First-principles data

Formula	Symmetry	Case	experimental value	Theory	Remark	Result
Co6IrNi2Pt	Pm	-	-	r2SCAN+rVV10	-	mean density of states in a window of roughly ±0.4 eV centred on EF 0.943 states/eV per atom; spin polarisation in the vicinity of the Fermi level -64.78 %; largest on-site spin moment 2.040 Bohr magnetons
MoPt2Si3	Pmc21	-	a = 3.484, b = 9.151, c = 5.482 Å (293 K, diffraction, on the paper's own axes)	r2SCAN	-	a-axis length 3.491 Å; unit cell dimension b 9.200 Å; lattice parameter c 5.498 Å
CaIn2PbBr6	R3	neutral In vacancy (site 2 of 2), 30-atom cell	-	PBEsol	-	net spin magnetisation per cell 1 Bohr magnetons; largest on-site spin moment 0.238 Bohr magnetons
BiPdPt8Sc2	Cm	short dopant–dopant distance	-	PBEsol	-	mean density of states in a window of roughly ±0.4 eV centred on EF 0.505 states/eV per atom; pair association energy (negative favors association) -0.273 eV
Ag4Zn3Zr2	Fmmm	-	-	PBEsol	-	formation energy -0.22 eV atom⁻¹
FNa3Te	Pm-3m	-	-	PBEsol	-	isotropic aggregate VP 4.144 km s⁻¹; polycrystalline transverse sound velocity 2.478 km s⁻¹; Debye temperature from elastic constants 298.7 K
C4NbTa2Ti	I-4m2	-	-	HSE12s	-	theoretical bandgap energy 0.00 eV
AlIrMgRh	F-43m	(110) facet, 8.5 Å slab	-	HSE12s	doubtful: it includes the strain energy of another functional's geometry	surface energy σ 2.23 J/m^2
CuTe4Ti2	I4_1/amd	chromium-on-copper substitution, 1-in-4 replacement	-	r2SCAN	-	ΔE_sub 0.27 eV
Cd3MgS4	P-43m	-	-	PBEsol	-	bulk modulus K 61 GPa
BIr	Pnma	(010) facet, 7.6 Å slab	-	PBEsol	-	mean density of states in a window of roughly ±0.2 eV centred on EF 0.242 states/eV per atom
GeHgSr2	Fm-3m	(110) facet, 5.5 Å slab	-	HSEsol+SOC	-	theoretical lowest direct bandgap 0.474 eV
B3NTi3	Cmcm	(001) facet, 7.5 Å slab	-	PBEsol	-	E_vac − EF 3.93 eV
AlPSZn	R3m	-	-	r2SCAN	-	direction-averaged hole mass mh (harmonic mean) 0.387 m0
MoO3	Pnna	neutral missing molybdenum atom, 32-atom supercell, O-rich conditions	-	r2SCAN	doubtful: it includes the strain energy of another functional's geometry	ΔEf 3.51 eV
Cu2MgO8P2	P1	neutral missing copper atom (site 2 of 2), supercell of 26 atoms	-	r2SCAN	-	average nearest-neighbor outward relaxation at the defect site 0.106 Å; largest displacement of a host atom 0.326 Å